{"formula": "bcc SF6", "sg": "Im-3m", "xc": "r2SCAN+D3(BJ)", "remark": "doubtful: two programs disagree under rev-vdW-DF2", "volume [Å³/atom]": 13.2, "observed": "SF6 (C2/m): volume = 12.64 Å³/atom (diffraction)"}